First-principles data

DFT (PBEsol) predicts that Rb2InGaAs2O (Cm) has a bulk modulus of 30 GPa.
hybrid DFT (HSE06) gives a (11-20) film of La4N2O (about 9 Å thick (on the ordered crystal's own axes), with Gd for the outermost La) a density of states within about 0.2 eV of the Fermi energy of 0.320 states/eV per atom, a spin polarization near EF of 20.56 % and a max. atomic spin moment ms of 7.003 Bohr magnetons.
SG4 gives In substituting for Ge (5-fold site) in LaCoGe3 (I4mm) (1 in 15) a density of states within about 0.4 eV of the Fermi energy of 0.409 states/eV per atom.
DFT (r2SCAN) gives a neutral Ca vacancy (V(Ca)) (next to 3 Ca, 1 La and 12 Pt) in Ca3LaPt8 intermetallic (P1) (supercell of 36 atoms) an average outward displacement of the defect's nearest neighbors of -0.048 angstrom and a maximum atomic displacement in the host lattice of 0.427 angstrom.
r2SCAN+SOC predicts that a substitutional In impurity at the Pb site (In(Pb)) in zirconium lead antimonide (Zr5Pb3Sb) (P63/mcm) (1 out of 12) has a density of states within about 0.4 eV of the Fermi energy of 0.504 states/eV per atom.
DFT (PBEsol) predicts that a (100) slab of Ag2Sn intermetallic (thickness ~7 Å, Zr replacing the outermost Sn atoms) has a mean NN distance of 2.822 angstrom, a thickness t measured between outermost atomic centres of 5.040 angstrom and a nearest-neighbour distance from a substitution site to the rest of the slab of 2.830 angstrom.
SevenNet-l3i5 (machine-learned potential) gives ZrTiAg intermetallic (P4/nmm) a c44 of 41.15 GPa, a νH of 0.379, an aggregate compressional wave velocity VP of 4.674 km s⁻¹, a polycrystalline shear wave velocity of 2.066 km s⁻¹ and a θD from elastic constants of 258.8 K.
r2SCAN+D3(BJ)-ATM gives the (010) face of potassium mercury telluride (K2HgTe2) (C2/m) (10.6-Å-thick slab) an ionization energy of 4.8 eV.
MACE-MPA-0 (machine-learned potential) predicts that neutral Fe on the Sb site (Fe(Sb)) (next to 2 Co and 1 Fe) in iron cobalt antimonide (FeCoSb4) (P2/m) (24-atom simulation cell, with respect to the elemental phases) has a defect formation energy of 2.5 eV.
SevenNet-l3i5 (machine-learned potential) predicts that Hg2Cd2S3Se (Pm) has a formation energy per atom of -0.4 eV/atom.
HSEsol gives a (100) slab of CaPdAuGa2 intermetallic (thickness t ≈ 8 Å (ordered-cell indices), Cu substitution at the outermost Au sites) a calculated energy band gap of 0.0 eV.
DFT (LDA) predicts that a (100) film of CaPtAl (about 7 Å thick, with Sn for the outermost Al) has a work function φ of 4.2 eV.
optPBE-vdW gives the (110) face of NiAu4Cu5 intermetallic (P4/mmm) (6.2-Å-thick slab) a work function φ of 5.1 eV.
DFT (PBEsol) gives HfNi2Ga intermetallic (Fm-3m) an atomic volume of 13 A^3/atom. In experiments on it, the volume is 13.81 Å³/atom (diffraction).
BEEF-vdW predicts that Ca2Cu3ZnGa4 (P-4m2) has a density of states within about 0.4 eV of the Fermi energy of 0.430 states/eV per atom.
rMS-RPBEl predicts that the (111) face of titanium antimonide (Ti3Sb) (Pm-3m) (9.5-Å-thick slab) has a density of states within about 0.2 eV of the Fermi energy of 1.190 states/eV per atom.